Simulation summary

PBE predicts that alpha-Si3N4 (P31c) (-1.6% biaxial strain in the (10-10) plane) (remark: doubtful) has an energy relative to the unstrained cell of 8.132 meV/atom.
PBEsol gives SrZnSn2O6 (R3) an elastic constant C33 of 145.1 GPa, an elastic constant C44 of 29.08 GPa, a Poisson's ratio (Hill average) of 0.338, a longitudinal speed of sound in a polycrystal of 5.354 km/s, a transverse speed of sound in a polycrystal of 2.647 km/s and an elastic Debye temperature of 378.0 K.
PBEsol predicts that TiPtSi2 (Pm) (+1% uniaxial strain along [100]) has a density of states within about 0.4 eV of the Fermi level of 0.609 states/eV per atom, an energy relative to the unstrained cell of 0.761 meV/atom and a uniaxial stress, positive in tension of 1.335 GPa.
PBEsol+D3(BJ) predicts that Cd₂AsI (No. 156) has a volume of 31.3 Å³/atom.
PBE gives yttrium scandium indium nitride (YSc₂In₃N₆) (No. 8) (+2.4% biaxial strain in the (001) plane) a lattice constant a of 17.43 Å, a lattice constant b of 3.408 Å, a lattice constant c of 5.696 Å, a density of 6.386 g/cm³, a mean distance to the nearest neighbour of 2.273 Å and a shortest distance from In to its first shell of neighbours of 2.257 Å.
rVV10 gives 2H-WS2 (P63/mmc) (+3% biaxial strain in the (0001) plane, other dimensions held) a lowest optical phonon at the zone centre (negative if imaginary) of 20.74 cm⁻¹.
r2SCAN predicts that Mg3SeTe2 (C2/m) has a mean distance from the Mg site to its 6 nearest neighbours of 2.898 Å.
PBEsol gives rutile-type ruthenium dioxide an energy of formation of -1.12 eV/atom. As measured, RuO2 (P42/mnm) has a formation enthalpy of -305 kJ/mol.
PET-MAD-S 1.6 (machine-learned potential) predicts that hexagonal rubidium antimonide (No. 194) (remark: without LO-TO splitting) has a top optical phonon of 92 cm-1.
PBEsol predicts that ordered Sn₀.₂Si₀.₈C (No. 156) has a volume of 11.4 Å³/atom.
LDA predicts that Ga₂AlBN₄ (No. 160) has a mean electron mass of 0.40 m_e.
LDA gives a free-standing 2D crystal of thallium iodide (TlI) (+6% biaxial strain in its plane) a lowest optical phonon at the zone centre (negative if imaginary) of 17.95 cm⁻¹.
MACE-MPA-0+D3(BJ) (machine-learned potential) gives Al4S3Se3 (P2/m) (-0.75% uniaxial strain along [100]) an energy relative to the unstrained cell of 0.408 meV/atom and a uniaxial stress, positive in tension of -0.891 GPa.
PET-OMat-S (machine-learned potential) predicts that GeSb₂Se₂Te₂ (No. 166) (-1.5% biaxial strain in the (0001) plane) has an energy relative to the unstrained cell of 3.894 meV/atom and a mean in-plane stress, positive in tension of -1.371 GPa.
AM05 predicts that B2 cobalt aluminide (No. 221) (at 10 GPa) has a density of states within about 0.2 eV of the Fermi level of 0.404 states/eV per atom and a mean Fermi velocity of 3.308 10⁵ m/s.
GW (G0W0 from LDA) predicts that GaBP₂ (No. 156) has a calculated band gap of 1.11 eV.
GW (G0W0 from PBE) gives calcium magnesium sulfide (CaMgS₂) (No. 166) a calculated band gap of 4.48 eV.
PBE predicts that intermetallic Co₅Pd₃ (No. 187) has a lattice constant a of 2.639 Å, a lattice constant c of 16.88 Å, a density of 10.01 g/cm³, a mean distance to the nearest neighbour of 2.524 Å, a shortest distance from Co to its first shell of neighbours of 2.456 Å and a longest distance from Co to its first shell of neighbours of 2.639 Å.
PBE+D3 gives CsPbBr₂I (No. 123) (-0.8% biaxial strain in the (100) plane) a lowest optical phonon at the zone centre (negative if imaginary) of 13.29 cm⁻¹.
TPSS gives intermetallic Ni₃Cu₃In₂ (No. 160) (at 3 GPa) a density of states within about 0.2 eV of the Fermi level of 0.523 states/eV per atom.
MACE-MPA-0 (machine-learned potential) gives LuScAl2O6 (P21/c) a volume of 11.2 Å³/atom.
CHGNet 0.3.0 (machine-learned potential) gives rock-salt vanadium nitride (No. 225) (remark: doubtful: the cell's symmetry or starting geometry may have kept it from a lower structure) a shear modulus (Hill average) of 12.25 GPa, a Young's modulus (Hill average) of 36.09 GPa, an elastic constant C11 of 284.4 GPa, an elastic constant C12 of 187.5 GPa and an elastic constant C44 of 2.31 GPa. Experiment gives it a shear modulus of 159 GPa (isotropic average) and a Young's modulus of 357 GPa (NaCl type). Experiment gives VN (Fm-3m) a C11 of 533 GPa (film, line-focus acoustic microscopy) and a C12 of 135 GPa (film, line-focus acoustic microscopy). Experiment gives VN (cubic, Fm-3m) a C44 of 138 GPa (epitaxial single-crystal film on MgO(001), 1.2 um thick, SAW velocity directional variation).
LDA predicts that titanium iridium oxide (TiIrO₄) (No. 119) (-1% uniaxial strain along [110]) has a density of states within about 0.2 eV of the Fermi level of 0.609 states/eV per atom.
rev-vdW-DF2 predicts that SnMoSTe₃ (No. 156) has a volume of 26.3 Å³/atom.